Computed values

Compound  Symmetry  Functional  Result  measured
Ga2SnTe  I-42d  HSE06  computed direct band gap 0.60 eV  -
Zr2Se3S3  Pm  HSE06  computed direct band gap 1.34 eV; computed band gap in the presence of spin-orbit coupling 1.21 eV  -
KCo2Se3  P21/m  r2SCANh  computed direct band gap 1.37 eV; density 4.80 g/cm3; ΔE vs. competing phases 111 meV atom⁻¹  -
PbMgGa2N4  I-42m  r2SCANh  computed direct band gap 1.54 eV; density 6.84 g/cm3; ΔE vs. competing phases 242 meV atom⁻¹  -
BaGe2O5  Cmce  HSE06  computed direct band gap 3.91 eV  -
Be2Si2AsP3  C2  HSE06  computed direct band gap 1.77 eV  -
Ag3F8  P2_1/c  HSE06  computed direct band gap 2.43 eV  -
thorium titanate  P-31m  HSE06  computed direct band gap 4.95 eV  -
magnesium nitride chloride  R-3m  HSE06  computed direct band gap 3.65 eV  -
zirconium trisulfide  P2_1/m  HSE06  computed direct band gap 2.06 eV  smallest direct gap = 2.57 eV (ZrSe3 type, single crystal, E perpendicular to b, optical absorption)
AgCuZnGeTe4  I-4  HSE06  computed direct band gap 0.37 eV; computed band gap in the presence of spin-orbit coupling 0.13 eV  -
Ca3FeRhO6  R-3c  HSE06  computed direct band gap 2.81 eV  -
Ga2SiSe  I-42d  HSE06  computed direct band gap 1.84 eV; computed band gap in the presence of spin-orbit coupling 1.67 eV  -
MnGa4O8  C2/m  HSE06  computed direct band gap 3.54 eV  -
MgB12C2  Imma  HSE06  computed direct band gap 3.11 eV  -
Ca2CdP2  Cmc2_1  HSE06  computed direct band gap 2.05 eV; computed band gap in the presence of spin-orbit coupling 2.01 eV  optical gap = 1.98 eV (at an unstated temperature, by optical measurements)
yttrium nitrate  P2_1/c  HSE06  computed direct band gap 5.37 eV  -
magnesium orthosilicate  Fd-3m  HSE06  computed direct band gap 7.00 eV  Mg2SiO4 (forsterite, Pnma): band gap = 8.7 eV (300 K, normal-incidence specular reflectance)
Ca2Si2AsP3  C2  HSE06  computed direct band gap 2.23 eV  -
BGGSe  P1  HSE06  computed direct band gap 2.88 eV; density 4.95 g/cm3; ΔE vs. competing phases 20 meV atom⁻¹  BaGa2GeSe6 (alloy, R3): band gap = 2.22 eV; BaGa2GeSe6 (trigonal, R3): density = 5.201 g/cm³ (calculated from lattice parameters, X-ray)
barium metasilicate  P-1  HSE06  computed direct band gap 5.94 eV  -
CdZnTe2  I-42d  r2SCANh  computed direct band gap 1.94 eV; density 5.68 g/cm3; ΔE vs. competing phases 5 meV atom⁻¹  -
stannite CuZn2InS4  I-42m  HSE06  computed direct band gap 2.05 eV  -
Ba3Sc2O5Cl2  I4/mmm  HSE06  computed direct band gap 5.48 eV  -
MgGa2SiAs4  I-42m  r2SCAN+rVV10  computed direct band gap 1.22 eV  -
Na5AgO4  C2/m  HSE06  computed direct band gap 2.84 eV  -
Lu4Zr3O12  P-1  HSE06  computed direct band gap 5.96 eV; computed band gap in the presence of spin-orbit coupling 5.82 eV  -
magnesium cyanamide  R-3m  HSE06  computed direct band gap 5.94 eV  -
BaPtH6  R-3m  HSE06  computed direct band gap 4.16 eV  -
ScWN3  R3c  HSE06  computed direct band gap 2.51 eV; computed band gap in the presence of spin-orbit coupling 2.34 eV  -
AlGeTe3  R-3  HSE06  computed direct band gap 1.83 eV  -
lithium scandate  I4_1/amd  r2SCAN  computed direct band gap 4.53 eV  -